Simulation summary

| Crystal | Symmetry | System | experiment | Functional | Remark | Result |
|---|---|---|---|---|---|---|
| SnCl<sub>2</sub> | C2/m, #12 | - | - | r²SCAN | - | mean electron effective mass 0.46 m_e |
| Sm<sub>2</sub>CN<sub>2</sub>O<sub>2</sub> | P-3m1, #164 | - | a = 3.828, c = 8.267 Å (powder X-ray diffraction) | GGA-PBEsol | - | lattice constant a 3.793 Å; lattice constant c 8.137 Å; density 6.103 g/cm³; mean distance to the nearest neighbour 1.832 Å; shortest distance between two atoms 1.234 Å |
| Al2PSb | R3m | neutral Al-on-Sb antisite (site 1 of 2), 72-atom cell, from the pure elements | - | GGA-PBEsol | doubtful | formation energy 1.83 eV |
| WAs<sub>2</sub> | C2/m, #12 | Zn<sub>W</sub>, site fraction 1/12 | - | HSE | - | density of states within about 0.4 eV of the Fermi level 0.292 states/eV per atom |
| (11-20)-oriented MgCN<sub>2</sub> surface | P6<sub>3</sub>/mmc, #194 | slab thickness = 4.9 Å | - | r²SCAN | - | electron affinity 1.85 eV |
| Ga<sub>4</sub>N<sub>3</sub>As | Pm, #6 | - | - | r²SCAN | - | lattice constant a 5.534 Å; lattice constant b 3.374 Å; lattice constant c 5.905 Å |
| zinc-blende InAs | F-43m, #216 | B<sub>In</sub>, site fraction 1/16 | undoped InAs (sphalerite, F-43m): band gap = 0.36 eV (at Γ) | r2SCAN0 | - | theoretical widest gap near the Fermi level 1.355 eV; theoretical gap between filled and empty levels 1.355 eV |
| MnPt3 | P63/mmc | (0001) surface, 4.5 Å film | - | GAM | doubtful | spin polarisation near the Fermi level -4.72 % |
| Bi<sub>3</sub>In<sub>3</sub>S<sub>8</sub> | R-3m, #166 | Pb<sub>In</sub> (6-fold site), site fraction 1/6 | - | GGA-PBEsol | - | density of states within about 0.4 eV of the Fermi level 0.204 states/eV per atom |
| ZrTiSi | I4/mmm | (001) surface, 22.0 Å film | - | LDA | doubtful: it includes the strain energy of another functional's geometry | surface energy 1.97 J/m2 |
| sulphotsumoite (Bi<sub>3</sub>Te<sub>2</sub>S) | - | Pt<sub>Bi</sub> (next to 3 S), site fraction 1/18 | - | GGA-PBEsol | doubtful: it includes the strain energy of another functional's geometry | substitution energy 1.43 eV |
| Al<sub>3</sub>Ni<sub>5</sub> | Pbam, #55 | - | - | MACE-MPA-0 (machine-learned potential) | - | volume 11.7 Å³/atom |
| MgTiF6 | P-31c | Bi substituting for Ti, 1 in 6 | - | HSE | - | theoretical widest gap near the Fermi level 2.621 eV; theoretical gap between filled and empty levels 1.627 eV; net spin moment of the cell 1 μB; largest spin moment on one atom 0.278 μB |
| In7As4Sb3 | R3 | Hg substituting for In (site 2 of 3), 7.14% Hg | - | HSE | - | theoretical gap between filled and empty levels 0.000 eV |
| Pt<sub>2</sub>Mg<sub>4</sub>YSr | Pm, #6 | - | - | rev-vdW-DF2 | - | theoretical band gap 0.00 eV |
| CuNi<sub>3</sub> | C2/m, #12 | Fe<sub>Ni</sub> (next to 4 Cu and 8 Ni), site fraction 1/27 | - | r²SCAN | - | density of states within about 0.4 eV of the Fermi level 0.925 states/eV per atom; spin polarisation near the Fermi level -66.82 %; net spin moment of the cell 19.16 μB; largest spin moment on one atom 3.116 μB |